crystal	symmetry	case	lab value	theory	remark	result
Zn2InAsSe2	P3m1	-	-	r2SCAN+rVV10	-	density 5.41 g/cm³; energy above competing phases 44 meV/atom; cohesive energy 3.04 eV/atom
AlReO2F4	P4/mmm	-	-	r2SCAN+rVV10	-	least plasma energy over polarisations 0.06 eV; share of sunlight that a flat surface absorbs 38 %; plasmonic quality −ε1/ε2 at 633 nm 9.16; reflectance at 633 nm 64 %; transmittance of daylight through a film 10 nm thick 95 %; contrast of the reflectance between polarisations at 633 nm 89 points
Cu2MgSiTe4	I-42m	-	-	r2SCAN+rVV10	-	formation energy -0.32 eV per atom
Ca2Lu5As5	I4/mmm	-	-	DFT (r2SCAN)	-	volume 26.5 Å³ per atom
SmSI	Pmmn	-	-	hybrid DFT (HSE06)	4f levels left out	theoretical band gap 3.49 eV
P2S	Imm2	-	-	DFT (r2SCAN)	-	energy above competing phases 68 meV/atom
BaSb2Te2S2	P2_1/m	-	-	DFT (r2SCAN)	-	volume 33.9 Å³ per atom
MgCrMoO4	P-4m2	-	-	r2SCAN+U	the magnetic order is undecided	magnetic moment 0.00 μB per atom
La2SiTe	R-3m	-	-	r2SCAN+rVV10	-	theoretical band gap 0.00 eV
TiFeB	P-62m	-	-	DFT (r2SCAN)	-	volume 10.1 Å³ per atom
Ba2Mg2SiAs4	Ibam	-	-	DFT (r2SCAN)	-	formation energy -0.95 eV per atom
SrCa2Hg2	I4/mmm	wavelength: 532, thickness: 10	-	PBEsol, from the optical spectrum	-	plasma energy of the free electrons 4.14 eV
Na2AlO2	R-3m	wavelength: 633, thickness: 10	-	DFT (PBEsol)	-	contrast of the reflectance between polarisations at 633 nm 75 points
δ-aluminium oxide hydroxide	Pmn2_1	-	density 3.533 g/cm³ (δ)	optB86b-vdW	-	density 3.48 g/cm³; energy above competing phases 21 meV/atom
RbMoB3O8	P1	-	-	hybrid DFT (HSE06)	-	theoretical band gap 4.04 eV
Te2SeO7	Pmn2_1	-	-	DFT (r2SCAN)	-	electronic permittivity 3.97
1T-moly disulfide	P-3m1	-	-	r2SCAN+rVV10	-	theoretical band gap 0.00 eV
LaOs	P6_3/mmc	-	-	DFT (r2SCAN)	-	density 10.45 g/cm³; energy above competing phases -32 meV/atom; cohesive energy 6.20 eV/atom; states at Fermi level 0.40 per eV per atom
Zr2CoIrBi2	I-42d	-	-	hybrid DFT (HSE06)	-	theoretical least direct gap 1.29 eV
Cs2PbBi2Te5	R3m	-	-	r2SCAN, of the electrons alone, at long wavelengths	-	birefringence 1.061; refractive index 3.356
KTaP2O6(P2O7)	P212121	-	-	DFT (r2SCAN)	-	hydrostatic piezoelectric coefficient 0.0 pC/N; largest piezoelectric shear coefficient 1.5 pC/N; largest coupling of a shear thickness vibration 0.2 %
InBO2	R-3c	-	-	DFT (r2SCAN)	-	density 4.04 g/cm³; energy above competing phases 187 meV/atom; cohesive energy 5.39 eV/atom
lutetium carbodiimide	C2/m	-	Lu2(CN2)3 (R-3c): highest zone-centre phonon 2080 cm⁻¹ (infrared)	DFT (r2SCAN)	without LO-TO splitting	highest zone-center phonon 2092 cm⁻¹
Ca2Ga2I	P63/mmc	-	-	r2SCAN+rVV10	-	magnetic moment 0.00 μB per atom
Tl2MgO2	R-3m	-	-	rev-vdW-DF2	-	density 9.00 g/cm³
CaZnH4	I-42m	-	-	r2SCAN, static, by perturbation theory	-	powder-averaged static d 1.32 pm/V; largest static d for like polarisations 1.80 pm/V
K2TeSe2	Cmc21	-	-	r2SCAN+rVV10	-	largest Brillouin figure n⁷p²/ρv 27448.6 10⁻⁹ m² s/kg; change of the mean refractive index with pressure 166.42 10⁻³ per GPa; largest stress-optic coefficient 125.54 per TPa; largest acousto-optic figure of merit for longitudinal sound 880.8 10⁻¹⁵ s³/kg
CaPb4(PO4)3(OH)	P6_3	-	-	DFT (r2SCAN)	-	volume 13.9 Å³ per atom
2H-cadmium diiodide	-	-	-	r2SCAN+rVV10	-	density-of-states mass of the electrons 1.90 mₑ; electron mass in the lightest direction 0.43 mₑ; electron mass in the heaviest direction 1.03 mₑ; electrons' distance to the next band at their edge 2.76 eV; density-of-states mass of the holes 5.05 mₑ; hole mass in the lightest direction 0.69 mₑ
Na2Ta3O6	P6_322	-	-	r2SCAN+rVV10, from the optical spectrum	-	plasma energy of the free electrons 2.17 eV
Hg2NbCl7	I-4m2	-	-	r2SCAN+rVV10	-	volume 26.4 Å³ per atom
Lu2AgCuTe4	P2/m	-	-	r2SCAN+rVV10	without LO-TO splitting	highest zone-center phonon 171 cm⁻¹